Computed values

CoNi4Pd3 (space group I4/mmm, no. 139) by SevenNet-l3i5 (machine-learned potential) → V/N 12.7 A^3/atom
Hf3Si (space group Pm-3m, no. 221) by GGA-PBEsol → V/N 18.8 A^3/atom
BGaN2 (space group P3m1, no. 156) by r²SCAN → V/N 8.6 A^3/atom
strontium thioindate (space group I422, no. 97) by GGA-PBEsol → V/N 25.2 A^3/atom [experiment: SrIn2S4 (Fddd): volume = 25.66 Å³/atom (diffraction)]